How well do first-principles methods describe K2NiZr2F12·6H2O (P21/c)?

Volume
- calculated, r2SCAN+U: 10.98 Å³/atom
- experiment: 11.11 Å³/atom (296 K, diffraction)